{"compound": "4H-ZnS", "space_group": "P63mc", "system": "+1.2% uniaxial strain along [11-20]", "method": "r2SCAN", "remark": "without LO-TO splitting", "highest phonon wavenumber at q = 0 (without LO–TO splitting) [cm-1]": 339, "lab value": "unstrained ZnS (F-43m): highest zone-centre phonon 277 cm⁻¹ (Raman scattering at room temperature)"}
{"compound": "KRb₂TeF", "space_group": "P4/mmm, no. 123", "method": "TASK", "mh* (harmonic average over directions) [m₀]": 0.882}
{"compound": "Ag₂HgPbSe₂Te₂", "space_group": "Fmm2, no. 42", "method": "r2SCAN", "remark": "without LO-TO splitting", "highest phonon wavenumber at q = 0 (without LO–TO splitting) [cm-1]": 164}
{"compound": "RbCa2O6At", "space_group": "R-3", "system": "on the lattice of RbSr2O6At", "method": "PBEsol", "softest optical mode frequency at q = 0 (negative if unstable) [cm-1]": 53.00}
{"compound": "kesterite CZTSe", "system": "-0.5% biaxial strain in the (100) plane", "method": "B3LYP", "theoretical electronic band gap [eV]": 1.05, "lab value": "unstrained Cu2ZnSnSe4 (tetragonal (kesterite or stannite), I-4): band gap 0.93 eV (300 K, spectroscopic ellipsometry)"}
{"compound": "orthorhombic NiGe", "space_group": "Pnma", "method": "LDA", "density of electronic states g(E) within roughly 0.2 eV on either side of the Fermi level [states/eV per atom]": 0.331}
{"compound": "Ga₂Al₂As₃Sb", "space_group": "Fmm2, no. 42", "method": "GFN1-xTB (tight binding)", "Hill-averaged shear modulus GH [GPa]": 22.64, "Young's modulus (Voigt–Reuss–Hill average) [GPa]": 60.49, "Poisson's ratio (Voigt–Reuss–Hill average)": 0.336, "calculated Vickers hardness (empirical relation) [GPa]": 3.418, "isotropic aggregate VP [km/s]": 4.419, "transverse wave speed cT in a polycrystalline solid [km/s]": 2.196}
{"compound": "Ti3Pt", "space_group": "Pm-3n", "system": "+1.5% shear strain between [001] and [110]", "method": "PET-OMat-S (machine-learned potential)", "energy relative to the unstrained structure [meV per atom]": 0.584, "shearing stress [GPa]": 0.805}
{"compound": "AgInGa4S4Se4", "space_group": "P-42m", "method": "HSE06", "theoretical electronic band gap [eV]": 1.32}
{"compound": "MoNi₂Al", "space_group": "P4/mmm, no. 123", "method": "PBEsol", "softest optical mode frequency at q = 0 (negative if unstable) [cm-1]": 165.2, "basal-plane resistivity due to electron-phonon scattering at 300 K [μΩ cm]": 16.48, "phonon resistivity ρph parallel to c at T = 300 K [μΩ cm]": 26.88, "electron-phonon coupling constant λ": 0.512, "mean free path le of conduction electrons at 300 K [nm]": 4.697}
{"compound": "LaTlOSe₂", "space_group": "Aem2, no. 39", "method": "optB86b-vdW", "theoretical Eg (direct) [eV]": 0.481}
{"compound": "MoNiAl₂", "space_group": "Fm3̄m, no. 225", "system": "+2% biaxial strain in the (001) plane", "method": "LDA", "softest optical mode frequency at q = 0 (negative if unstable) [cm-1]": 172.2}
{"compound": "SnCd₄SeTe₄", "space_group": "R3m, no. 160", "method": "PBEsol+D3(BJ)", "remark": "doubtful: it includes the strain energy of another functional's geometry", "formation enthalpy [eV per atom]": -0.20}
{"compound": "Zr₃TaN₄", "space_group": "Pmm2, no. 25", "method": "PET-OMat-S (machine-learned potential)", "average volume per atom [A^3/atom]": 11.7}
{"compound": "antifluorite potassium telluride", "method": "PBEsol", "softest optical mode frequency at q = 0 (negative if unstable) [cm-1]": 104.9}
{"compound": "Sr₂Cr₃As₂O₂", "space_group": "I4̄m2, no. 119", "system": "-1% biaxial strain in the (001) plane", "method": "LDA", "density of electronic states g(E) within roughly 0.2 eV on either side of the Fermi level [states/eV per atom]": 0.588, "spin polarisation in the vicinity of the Fermi level [%]": 43.65, "largest on-site spin moment [μ_B]": 3.079, "lab value": "unstrained Sr2Cr3As2O2 (I4/mmm): ordered moment 2.68 μB (for Cr, neutron powder diffraction)"}
{"compound": "Cd₄HgS₄Te", "space_group": "Imm2, no. 44", "system": "-2% biaxial strain in the (001) plane", "method": "PET-OMat-S (machine-learned potential)", "energy relative to the unstrained structure [meV per atom]": 3.164, "direction-averaged in-plane stress σip (positive for tension) [GPa]": -0.903}
{"compound": "Cs₂MgSiS₄", "space_group": "I4̄2m, no. 121", "method": "HSE06+BSE", "BSE refractive index at 589 nm": 2.201}
{"compound": "InSbSTe₂", "space_group": "C2/m, no. 12", "method": "HSE06+D3(BJ)", "remark": "doubtful", "mh* (harmonic average over directions) [m₀]": 0.528}
{"compound": "Ba₂CuO₄", "space_group": "I4/mmm, no. 139", "method": "SevenNet-l3i5 (machine-learned potential)", "formation enthalpy [eV per atom]": -1.70}
{"compound": "GeSnSe2", "space_group": "C2/m", "method": "LDA", "theoretical electronic band gap [eV]": 0.00}
{"compound": "rubidium tantalate", "space_group": "R3̄, no. 148", "method": "revTPSS", "theoretical Eg (direct) [eV]": 4.643}
{"compound": "Ga₃AlBAs₅", "space_group": "Imm2, no. 44", "method": "r2SCAN", "remark": "without LO-TO splitting", "highest phonon wavenumber at q = 0 (without LO–TO splitting) [cm-1]": 575}
{"compound": "BeCdGeS₃O", "space_group": "P1, no. 1", "method": "r2SCAN", "remark": "doubtful", "mh* (harmonic average over directions) [m₀]": 1.577}
{"compound": "AgCu₂PS₄", "space_group": "Pmn2₁, no. 31", "system": "+0.8% uniaxial strain along [010]", "method": "r2SCANh", "theoretical Eg (direct) [eV]": 2.394}
{"compound": "Nb₂Ru", "space_group": "P3̄m1, no. 164", "system": "on the lattice of Hf2Ru", "method": "MACE-MPA-0 (machine-learned potential)", "softest optical mode frequency at q = 0 (negative if unstable) [cm-1]": 110.5}
{"compound": "CaMgRh₂C₂", "space_group": "Fmmm, no. 69", "method": "MS-PBEl", "formation enthalpy [eV per atom]": 0.16}
{"compound": "AlB₃N₄", "space_group": "P4̄3m, no. 215", "system": "-0.5% uniaxial strain along [110]", "method": "HSE06", "theoretical Eg (direct) [eV]": 4.920}
{"compound": "PbSiGe₆", "space_group": "I4̄, no. 82", "system": "+1% biaxial strain in the (001) plane", "method": "optB86b-vdW", "average volume per atom [A^3/atom]": 25.6}
{"compound": "Sc₆Bi₃TeSe₂", "space_group": "C2/m, no. 12", "method": "TM", "formation enthalpy [eV per atom]": -1.09}
{"compound": "magnesium orthogermanate", "space_group": "Fd3̄m, no. 227", "method": "r2SCAN", "formation enthalpy [eV per atom]": -2.62}
{"compound": "Zn7S2Se2Te3", "space_group": "R3m", "method": "HSE06", "me* [m₀]": 0.16}